Crystal  Space group  Case  Functional  Remark  Result  measured
hcp Al  P63/mmc  -1.6% uniaxial strain along [0001]  vdW-DF3-opt1  -  density of electronic states g(E) within roughly 0.2 eV on either side of the Fermi level 0.410 states/eV per atom; average Fermi velocity 15.23 10⁵ m/s; uniaxial stress (tension positive) -1.567 GPa  -
SnSi7  No. 38  in the GeSi7 lattice  DFT (PBEsol)  -  density of electronic states g(E) within roughly 0.2 eV on either side of the Fermi level 0.042 states/eV per atom  -
Pt4VMnTi2  No. 65  -  r2SCAN meta-GGA  -  magnetization M 0.79 Bohr magnetons per atom  -
MoNbSi  No. 189  -  HISS  -  atomic volume 15.0 Å³/atom  -
PbSiGe6  No. 82  -  DFT-LDA  doubtful: it includes the strain energy of another functional's geometry  ΔH_mix relative to PbGe3 (I-42d) and SiGe3 (I-42d) 20.55 meV per atom  -
AsCl2Br  No. 1  at 2 gigapascals  DFT-LDA  doubtful: it relaxed to a cell whose proportions differ from the given one's by over 8%; without LO-TO splitting  highest Γ-point phonon frequency 330 1/cm  -
K3NaH2O2Cl2  Pm  -  HSE06 hybrid DFT  -  theoretical VBM–CBM gap 5.43 eV  -
Al3B2As5  No. 160  ε_biax = +2.4% in the (10-10) plane  DFT (PBEsol)  -  lowest zone-center optical phonon frequency (negative if imaginary) 51.84 1/cm  -
Cd5MgTe6  No. 6  -  DFT (PBEsol)  -  highest Γ-point phonon frequency of the simulation cell 250.1 1/cm; ΔH_mix relative to MgTe (R3m) and CdTe (R3m) 1.246 meV per atom  -
Cu3RbSSe  No. 156  -  DFT-LDA  -  atomic volume 23.6 Å³/atom  -
CuNiCaSi2  No. 119  -  DFT (PBEsol)  -  K_0 111 GPa  -
CuNi  No. 166  -  AM05  -  theoretical VBM–CBM gap 0.00 eV  -
LaCaNO  No. 160  -  DFT (PBEsol)  -  low-frequency dielectric constant 38.3  -
zinc monoselenide  No. 8  -  DFT (PBEsol)  doubtful  low-frequency dielectric constant 10.1  ZnSe (zincblende, F-43m): static permittivity = 9.2
VTlK2Se4  No. 121  +2% uniaxial strain parallel to [001]  r2SCAN meta-GGA  -  lowest zone-center optical phonon frequency (negative if imaginary) 41.64 1/cm  -
Ti3Se2S4  No. 12  at 2 gigapascals  rVV10  -  lowest zone-center optical phonon frequency (negative if imaginary) 106.9 1/cm  -
LaYAgMg  P4mm  -  r2SCAN meta-GGA  -  resistivity–mean free path product in the basal plane 18.99 10⁻¹⁶ Ω m²; ρλ along the c-axis 28.93 10⁻¹⁶ Ω m²  -
FeCeGe3  No. 107  at 7.5 gigapascals  HSE06 hybrid DFT  -  atomic volume 16.6 Å³/atom  -
Ca2SbBr  P4/mmm  -  MACE-MPA-0 (machine-learned potential)  -  arithmetic mean of the Voigt and Reuss shear moduli 22.32 GPa; Hill Young's modulus E_H 55.48 GPa; C11 55.90 GPa; C12 29.60 GPa; C13 13.20 GPa; C33 103.6 GPa  -
NiZrHfS4  No. 8  ε_biax = +2% in the (001) plane  r2SCAN meta-GGA  -  lattice parameter a 13.45 Å; unit-cell edge length b 3.747 Å; lattice constant c 6.258 Å; ρ 5.500 g/cm3; average nearest-neighbor distance 2.367 Å; distance from hafnium to the closest atom in its first coordination shell 2.492 Å  -
SnPdTe2  No. 166  -  BLYP  -  density of electronic states g(E) within roughly 0.2 eV on either side of the Fermi level 0.686 states/eV per atom; average Fermi velocity 7.098 10⁵ m/s  -
MgNi2O3  C2/m  -  optB88-vdW  -  maximum site-projected spin moment 1.343 Bohr magnetons  -
Na2Pb2S3  C2/m  -0.75% uniaxial strain along [001]  DFT (PBEsol)  -  low-frequency dielectric constant 41.2  -
Bi2KCsO4  No. 5  -  r2SCAN meta-GGA  without LO-TO splitting  highest Γ-point phonon frequency 559 1/cm  -
Zn2CdSeTe2  No. 3  +2.4% uniaxial strain parallel to [010]  DFT (PBEsol)  without LO-TO splitting  highest Γ-point phonon frequency 196 1/cm  -
Ti3S2Te4  No. 156  -  HSE06 hybrid DFT  -  theoretical VBM–CBM gap 0.00 eV  -
gray tin (elemental tin)  -  ε_biax = +1% in the (111) plane  PET-MAD-S 1.6 (machine-learned potential)  -  atomic volume 36.2 Å³/atom  unstrained Sn (Fd-3m): volume = 34.19 Å³/atom (diffraction)
PtCoSi4  No. 123  at 3 gigapascals  DFT-LDA  -  density of electronic states g(E) within roughly 0.2 eV on either side of the Fermi level 0.203 states/eV per atom  -
LaAgW2O8  I-4  -  r2SCAN meta-GGA  -  atomic volume 14.0 Å³/atom  -
Ti2AlC  R3m  -  OFR2  -  density of electronic states g(E) within roughly 0.2 eV on either side of the Fermi level 0.355 states/eV per atom; average Fermi velocity 4.109 10⁵ m/s  -
TiTaC  P21/m  -  SevenNet-0 (machine-learned potential)  without LO-TO splitting  highest Γ-point phonon frequency 658 1/cm  -
Mo2ZrTe6  No. 162  -  rVV10  -  density of electronic states g(E) within roughly 0.2 eV on either side of the Fermi level 0.634 states/eV per atom  -